Calculations on a (110)-oriented film of Ti3TaNb intermetallic (ca. 10 Å thick, in the ordered crystal's own setting, outermost Nb sites occupied by V) with PBEsol yield a net magnetic moment of 0.1 μB per atom.

Calculations on the (100) face of Ge3Ni2O8 in #12 (slab thickness = 9.4 Å) with r²SCAN+rVV10 (remark: doubtful: it includes the strain energy of another functional's geometry) yield a surface energy of 0.8 J/m².

With PBEsol, we obtain for Au_Cu in Y2Rh3Cu intermetallic in #166 (1 out of 4) a density of states within about 0.4 eV of the Fermi level of 0.747 states/eV per atom.

Calculations on a (100) film of LaPdAuGe2 (about 9 Å thick (on the ordered crystal's own axes), with Ag for the outermost Au) with HSE06 yield a calculated band gap of 0.0 eV.

Calculations on Mg5Se2S2Te in Cm with PET-OMAD-S (machine-learned potential) yield a volume of 20 Å³ per atom.

Calculations on Ag_Fe in CsCl-type iron monosilicide (Ag doping level: 12.5%) with r²SCAN+SOC yield a net spin moment of the cell of 3.313 μB, a largest spin moment on one atom of 0.782 μB and a largest orbital moment on one atom, in size of 0.009 μB.

With PBEsol+DMFT, we obtain for Ag3MnP2O8 in P-1 a largest lasting moment of a d shell in the paramagnet of 3.915 μB and a largest instantaneous moment of a d shell of 3.984 μB.

With WC, we obtain for Fe6Ge2Si in #189 a calculated band gap of 0.0 eV.

Calculations on the (10-10) face of strontium zincate in #152 (slab thickness = 16.3 Å) with r²SCAN+D3(BJ) yield an electron affinity of 1.9 eV.

Calculations on the (0001) face of cobalt metal in #191 (slab thickness = 3.2 Å) with LDA yield a density of states within about 0.2 eV of the Fermi level of 1.821 states/eV per atom, a spin polarisation near the Fermi level of -75.82 % and a largest spin moment on one atom of 1.908 μB.

Calculations on NiAl2 intermetallic in #225 with r2SCAN yield a lattice constant a of 5.634 Å, a density of 4.184 g/cm³, a mean distance to the nearest neighbour of 2.440 Å and a mean distance from Ni to its 8 nearest neighbours of 2.440 Å.

With rVV10, we obtain for V_In[0] (site 3 of 6) in Ga2In6Se5Te3 in #156 (48-atom host supercell) a mean outward shift of the defect site's first shell of neighbours of -0.262 Å and a largest shift of a host atom of 0.609 Å.

With PET-MAD-S 1.6 (machine-learned potential), we obtain for a neutral Pb vacancy (site 3 of 3) in Pb3Sn2Se4Te in Cm (30-atom cell, from the pure elements) a formation energy of 1.1 eV.

Calculations on Ba_i[0] in barium bismuth selenide BaBiSe3 in #2 (30-atom host supercell) with r²SCAN+rVV10 yield a calculated widest gap near the Fermi level of 0.590 eV and a calculated gap between filled and empty levels of 0.590 eV. In experiments on undoped BaBiSe3 (orthorhombic BaBiSe3 type, P212121), the band gap is 0.9 eV (powder, 300 K, diffuse reflectance).

With r2SCAN, we obtain for the (010) face of Cu2SeSnTe3Zn in #8 (slab thickness = 8.5 Å) an ionization potential of 4.8 eV.

With rVV10, we obtain for the copper chromium sulfide Cu2CrS4 in #121 a formation energy of -0.5 eV per atom.

Calculations on Co_Ir in scandium iridium telluride Sc6IrTe2 in #157 (1 out of 6) with PET-OMat-S (machine-learned potential) yield a substitution energy of 1.4 eV.

With r2SCAN, we obtain for B2C13Mo10Zr10 in #2 (small pair separation) a density of states within about 0.4 eV of the Fermi level of 0.432 states/eV per atom.

Calculations on Ru2Co5 intermetallic in #166 with r2SCAN yield a formation energy of 0.1 eV per atom.

With r²SCAN0, we obtain for NaLaTiO4 in P4/nmm a calculated widest gap near the Fermi level of 5.454 eV and a calculated gap between filled and empty levels of 5.454 eV.

Calculations on the (100) face of Ga2In2S5Se in #5 (slab thickness = 4.6 Å) with r²SCAN+SOC (remark: doubtful: it includes the strain energy of another functional's geometry) yield a surface energy of 0.3 J/m².

With r²SCAN+D3(BJ)-ATM, we obtain for the (010) face of yttrium palladium germanide YPdGe2 in #11 (slab thickness = 8.5 Å) a surface energy of 1.1 J/m².

Calculations on the iron nickel germanide FeNiGe4 in #65 with PET-OMat-S (machine-learned potential) yield a volume of 17 Å³ per atom.

Calculations on Se_i[0] in BiSe3Te4Y8 in #166 (32-atom host supercell, chemical potentials taken from the elemental phases) with r²SCAN+D3(BJ)-ATM (remark: doubtful: it includes the strain energy of another functional's geometry) yield a formation energy of 0.5 eV.

With r2SCAN, we obtain for Cu4MnSe3Te in #8 a volume of 20 Å³ per atom.

With MACE-MPA-0 (machine-learned potential), we obtain for Y2GaSn2 intermetallic in #12 a volume of 26 Å³ per atom.

Calculations on BaCaH2Mg2P2 in #74 with HSE06 yield a mean distance from Ca to its 4 nearest neighbours of 2.321 Å.

Calculations on a neutral C interstitial in Ti3MoSi4 in Pmmm (32-atom cell, from the pure elements) with HSE06 (remark: doubtful: it includes the strain energy of another functional's geometry) yield a formation energy of 0.8 eV.

With HSE06, we obtain for Cl6GeScTl in #149 a lattice constant a of 6.775 Å, a lattice constant c of 7.074 Å, a density of 3.158 g/cm³, a mean distance to the nearest neighbour of 2.604 Å and a shortest distance between two atoms of 2.499 Å.

Calculations on Li substituting for Ru in Ru2Al3 in I4/mmm (1 in 18) with PBEsol yield a substitution energy of 1.2 eV.

With HSEsol, we obtain for the (11-20) face of UHg2 intermetallic in #191 (slab thickness = 10.1 Å) a density of states within about 0.2 eV of the Fermi level of 0.559 states/eV per atom, a spin polarisation near the Fermi level of -21.32 % and a largest spin moment on one atom of 2.745 μB.

Calculations on Se_Br in Br4I2Rb2Te in #87 (1 out of 20) with HSE06 (remark: doubtful) yield a lattice constant c of 11.45 Å.